First-principles data

r2SCAN meta-GGA gives K3Nb2AsSe11 (space group #9) a volume of 28.9 Å³/atom. Experiment gives it a volume of 27.76 Å³/atom (diffraction).

DFT (PBEsol) predicts that W5Si3-type Cr5Si3 has a volume of 11.4 Å³/atom. In experiments on it, the volume is 12.18 Å³/atom (diffraction).

BLYP gives Ca3Al2Si3O12 (space group #230) a volume of 10.9 Å³/atom. In the lab, it shows a volume of 10.40 Å³/atom (diffraction).

BEEF-vdW gives PbFeO(BO3) (space group #62) a volume of 13.1 Å³/atom. Experimentally, it has a volume of 12.43 Å³/atom (diffraction).

B3LYP gives rock-salt thorium mononitride (space group #225) a volume of 17.6 Å³/atom. Experiment gives it a volume of 17.01 Å³/atom (diffraction).

RPBE gives β-NaFeO2-type lithium gallium selenide a volume of 25.2 Å³/atom. Experiment gives it a volume of 22.98 Å³/atom (diffraction).

PBE+D3 predicts that alpha-bismuth ferrite has a volume of 12.4 Å³/atom. Experimentally, it has a volume of 12.48 Å³/atom (diffraction).

LAK gives rock-salt lanthanum nitride (space group #225) a volume of 19.2 Å³/atom. Experimentally, it has a volume of 18.30 Å³/atom (diffraction).

BEEF-vdW gives Ba3P3O10Cl (space group #29) a volume of 17.5 Å³/atom. When it is measured, the volume is 16.64 Å³/atom (293 K, diffraction).

r2SCAN0 predicts that Ba2B10O17 (space group #2) has a volume of 10.6 Å³/atom. Experimentally, Ba2B10O17 (P-1) has a volume of 10.64 Å³/atom (296 K, diffraction).

rVV10 predicts that K2Sn2S5 (space group #15) has a volume of 26.9 Å³/atom.

r2SCAN+rVV10 predicts that Pb2MnO4 (space group P-421c) has a volume of 14.8 Å³/atom. Experimentally, it has a volume of 14.98 Å³/atom (diffraction).

r2SCAN+D3 predicts that rhombohedral bismuth (space group #166) has a volume of 35.5 Å³/atom. Experimentally, it has a volume of 34.99 Å³/atom (4 K, diffraction).

HSE06+D3 predicts that BaSn2S5 (space group Pccn) has a volume of 24.2 Å³/atom. As measured, BaSn2S5 (Pccn) has a volume of 25.21 Å³/atom (293 K, diffraction).

rVV10 predicts that AlB2-type manganese diboride has a volume of 7.7 Å³/atom. Measurements on it find a volume of 7.93 Å³/atom (diffraction).

MACE-MPA-0 (a learned potential that was trained on PBE), at its own relaxed structure and not DFT's predicts that LaAl (space group Cmcm) has a volume of 26.3 Å³/atom.